DFT results

HISS gives a Ba2MgAu(11-20) slab (space group R3m) (14.2 Å thick) (remark: doubtful: it includes the strain energy of another functional's geometry) a specific surface energy of 0.43 J/m2. PBEsol predicts that a TiNb(110) slab (space group Pm-3m) (13.7 Å thick) has a density of states within about 0.2 eV of the Fermi energy of 1.715 states/eV per atom. PET-MAD-S 1.6 (machine-learned potential) predicts that a Pt3AgGa2(110) slab (space group P4/mmm) (6.1 Å thick) has a specific surface energy of 1.26 J/m2. r²SCAN predicts that the point defect I_{Se} in Mg2CuGaSe4 (space group I-42m) (1 in every 20 substituted) has a unit cell dimension a of 5.824 angstrom, a unit-cell edge length c of 11.60 angstrom, an average distance from the dopant site to its 4 nearest neighbors of 2.846 angstrom and a ΔV/V (per-atom volumes) of 2.420 %. SCAN+rVV10 gives Ca3SiO (space group Imma) a calculated widest band gap in the vicinity of the Fermi level of 0.274 eV and a calculated E_LUMO − E_HOMO of 0.274 eV. Measurements on it find a band gap of 0.87 eV (powder, diffuse reflectance). r²SCAN predicts that the (010) facet of Mg2GeO4 (magnesium orthogermanate) (space group Pbam) (13.5 Å thick) has an ionisation energy of 6.72 eV. r²SCAN predicts that Sr2Ga3 (space group Cmcm) has a Debye temperature from elastic constants of 275.3 K. HSE06 predicts that the point defect Li_{i}^0 in Li2SrAsH (space group Cmcm) (40-atom supercell) has a calculated widest band gap in the vicinity of the Fermi level of 1.805 eV and a calculated E_LUMO − E_HOMO of 0.000 eV.